SrIn2S2Se2 (space group Cccm)
functional: SG4
E_form: -0.98 eV per atom

orthorhombic Ca2MoCuN2 (space group Pmmm)
functional: HSE06
calculated energy gap: 0.00 eV

GeTiO4 (space group C2221), on the lattice of GeSiO4
functional: HSE06
calculated energy gap: 5.83 eV

Sr2PbO4 (space group I4/mmm)
functional: PBEsol
atomic volume: 16.1 Å^3/atom
expt.: Sr2PbO4 (Pbam): volume 15.47 Å³/atom (diffraction)

orthorhombic Al2STe2 (space group Imm2)
functional: HSE06
atomic volume: 29.7 Å^3/atom

trigonal BaBi2O6 (space group P-31m)
functional: SevenNet-0 (machine-learned potential)
elastic stiffness c44: 26.10 GPa
Hill-averaged Poisson ratio: 0.304
longitudinal sound velocity v_l (polycrystalline): 3.714 km/s
polycrystalline transverse sound velocity: 1.970 km/s
Debye temperature Θ_D from the average sound velocity: 249.5 K

Ti6Ga2C (space group Fm-3m)
functional: HLE17
density of states within about 0.2 eV of the Fermi energy: 0.546 states/eV per atom
DOS spin polarization near E_F: -15.87 %
largest local magnetic moment (spin contribution): 0.911 μB

orthorhombic Co9CuPd2 (space group Immm)
functional: HSE06
remark: doubtful: the cell isn't fully relaxed
calculated energy gap: 0.00 eV

tetragonal Zr2Co (space group I4/mmm)
functional: LAK
total magnetic moment per atom: 0.47 μB/atom

MgTi5 (space group P-6m2), at 10 GPa
functional: HSE06
lowest optical phonon frequency at Γ (imaginary shown as negative): 55.65 cm-1

rhombohedral Ga7P3As3Sb (space group R3m)
functional: r2SCAN
remark: doubtful: the gap is so narrow that the bands may be inverted
CBM effective mass: 0.08 mₑ

tetragonal Na2GaF5 (space group P4/mmm)
functional: AK13
remark: doubtful
hole effective mass m_h* harmonically averaged over directions: 3.994 mₑ